{"compound": "half-Heusler ScPdSb", "system": "(110)-oriented surface, 4.4 Å thick film", "method": "HSE06", "computed energy band gap [eV]": 0.87, "observed": "bulk ScPdSb (F-43m): band gap = 0.23 eV"}
{"compound": "GdNi5", "space_group": "P6/mmm", "method": "PBEsol", "computed energy band gap [eV]": 0.00}
{"compound": "Sc5InN6", "space_group": "C2/m", "system": "(010) surface, 9.7 Å film", "method": "PBE", "computed energy band gap [eV]": 0.72}
{"compound": "bismuth telluride", "space_group": "R-3m", "system": "two-dimensional crystal, 3 ML", "method": "PBE+D4", "computed energy band gap [eV]": 0.38, "observed": "Bi2Te3 (R-3m): band gap = 0.1 eV (film, 2 layers, Scanning tunnelling spectroscopy)"}
{"compound": "Zn6Te5Se", "space_group": "P-4m2", "method": "PBE0@PBE", "computed energy band gap [eV]": 2.78}
{"compound": "ordered Ga0.5Al0.5N", "space_group": "P3m1", "system": "(11-20)-oriented surface, 4.7 Å thick film", "method": "HSE06@PBE", "computed energy band gap [eV]": 2.83}
{"compound": "ZnI2", "space_group": "P42/nmc", "system": "sheet, 1 layer", "method": "HSE06@PBE", "computed energy band gap [eV]": 3.80, "observed": "bulk ZnI2 (I41/acd): band gap = 4.75 eV"}
{"compound": "zinc-blende aluminum antimonide", "system": "(110)-oriented surface, 8.8 Å thick film", "method": "HSE06@PBE", "computed energy band gap [eV]": 1.33, "observed": "bulk AlSb (F-43m): band gap = 1.6 eV"}